Computed values

| formula | space group | theory | result | observed |
|---|---|---|---|---|
| BiInS<sub>2</sub> | R-3m | HSE06 | calculated band gap E<sub>g</sub> 0.24 eV | - |
| sinoite (Si<sub>2</sub>ON<sub>2</sub>) | - | r2SCAN+rVV10 | volume 11.8 Å³/atom | volume 11.82 Å³/atom (diffraction) |